Computed values

Calculations on NaAgIn2S4 (space group I-4) with LDA yield a calculated direct band gap of 0.984 eV.
With HSE06, we obtain for WO3 (space group P4/nmm) (+3% shear strain between [001] and [110]) a calculated direct band gap of 1.770 eV, an energy relative to the unstrained structure of 2.378 meV per atom and a shear component of the stress tensor of 1.829 GPa. Experimentally, unstrained WO3 (P21/c) has a smallest direct gap of 3.5 eV (direct optical gap, photoelectrochemical).
With HSE03, we obtain for layered hexagonal MgMoN2 ((11-20) in-plane biaxial strain of +2.4%, no out-of-plane cell relaxation) a calculated direct band gap of 2.107 eV.
Calculations on sulfur trioxide (SO3) (space group #52) with PBEsol yield a calculated direct band gap of 2.471 eV.
Calculations on rock-salt barium oxide ((110) in-plane biaxial strain of +1%, no out-of-plane cell relaxation) with HSE06 yield a calculated direct band gap of 3.389 eV, an energy relative to the unstrained structure of 1.710 meV per atom and a mean in-plane stress σ∥ (positive = tensile) of 1.196 GPa. Measurements on unstrained BaO (NaCl type, Fm-3m) find a smallest direct gap of 3.98 eV (single crystal, 2 K, direct gap at X point).
With HSE06, we obtain for NaSbTe2 (space group R-3m) a calculated direct band gap of 1.482 eV. As measured, NaSbTe2 (alloy, Fm-3m) has a band gap of 0.47 eV.
With HSE06, we obtain for GaAl2P2N (space group Imm2) a calculated direct band gap of 1.636 eV.
With HSE12s, we obtain for ordered Ge0.375Si0.625 (space group #160) (+1.6% uniaxial deformation along [0001]) a calculated direct band gap of 1.573 eV, an energy relative to the unstrained structure of 3.059 meV per atom and a tension-positive uniaxial stress of 2.905 GPa.
With evGW@r2SCAN, we obtain for SnGeO3 (space group #148) a calculated direct band gap of 4.870 eV.
Calculations on monoclinic dicopper tin trisulfide (+1% uniaxial deformation along [001]) with HSE06 yield a calculated direct band gap of 0.539 eV.
Calculations on ordered ZnS0.25Se0.5Te0.25 (space group #25) with r2SCAN yield a calculated direct band gap of 1.588 eV.
With r2SCAN+D3(BJ), we obtain for MgSiPAs (space group I212121) a calculated direct band gap of 1.512 eV.
With TASK, we obtain for TlPF6 (space group R-3m) (+1.6% biaxial strain in the (0001) plane) a calculated direct band gap of 8.871 eV.
With HISS, we obtain for Cd3Hg3Se5Te (space group #156) a calculated direct band gap of 0.326 eV and a hole eff. mass (directional harmonic avg.) of 0.177 m_0.
Calculations on BaSb2Al2O7 (space group R32) (-2.4% uniaxial strain along [11-20]) with HSE06 yield a calculated direct band gap of 4.648 eV.
With TASK, we obtain for PdO2F2 (space group #2) a calculated direct band gap of 1.372 eV.
Calculations on Ga2AlP2As (space group #156) ((0001)-plane biaxial strain: +1.2%) with DSH yield a calculated direct band gap of 2.276 eV.
Calculations on ScGaAlN3 (space group #44) ((001)-plane biaxial strain: -3%) with HSE06 yield a calculated direct band gap of 2.834 eV.
Calculations on PbMg2H6 (space group #123) with PBE0 yield a calculated direct band gap of 4.415 eV.
Calculations on RbB2NbO6 (space group #148) with HSE06 yield a calculated direct band gap of 3.832 eV.
With DSH, we obtain for ordered Mg0.5Zn0.5O (space group #141) ((001) in-plane biaxial strain of -2.25%, no out-of-plane cell relaxation) a calculated direct band gap of 6.222 eV. Measurements on Mg0.5Zn0.5O (alloy, P63mc) find a band gap of 4.5 eV (film).
With r2SCAN0, we obtain for MgAgCl3 (space group #148) ((0001) in-plane biaxial strain of +4.5%, no out-of-plane cell relaxation) a calculated direct band gap of 5.728 eV.
With HSE06, we obtain for CsLiPtF6 (space group #149) a calculated direct band gap of 5.150 eV.
Calculations on ordered Si0.1Ge0.9 (space group #119) with r2SCAN+rVV10 yield a calculated direct band gap of 0.633 eV.
Calculations on Al2S2Se (space group #44) (at the lattice parameters of Ga2S2Se) with HSE06 yield a calculated direct band gap of 2.171 eV.
Calculations on ordered Mg0.2Zn0.8Se0.6Te0.4 (space group #160) ((0001)-plane biaxial strain: -1%) with r2SCAN+rVV10 yield a calculated direct band gap of 1.090 eV.
Calculations on zinc-blende aluminum arsenide with RS-DDH yield a calculated direct band gap of 2.797 eV. Measurements on AlAs (F-43m) find a smallest direct gap of 3.14 eV (zincblende, 300 K, transmission).
With PBE0, we obtain for VFeSb (space group F-43m) a calculated direct band gap of 2.835 eV.
With WC, we obtain for ordered Ga0.5Al0.5Sb (space group #156) (+1% uniaxial deformation along [0001]) (remark: doubtful: the gap is so narrow that the bands may be crossed or inverted) a calculated direct band gap of 0.140 eV.
Calculations on Na2TiTeO6 (space group #225) with DD-r2SCANH yield a calculated direct band gap of 4.153 eV and a 50th-percentile optical transition energy of 9.523 eV.
With GW (G0W0 from PBE), we obtain for KNa2Sb (space group Fm-3m) (-0.8% biaxial strain in the (001) plane) a calculated direct band gap of 1.627 eV. Experiment gives unstrained KNa2Sb (Fm-3m) a band gap of 1.0 eV.
With PBE0, we obtain for CdS (space group P63mc) (at 1.5 GPa) a calculated direct band gap of 2.894 eV. Measurements on CdS (sphalerite, F-43m) at ambient pressure find a band gap of 2.42 eV (298 K).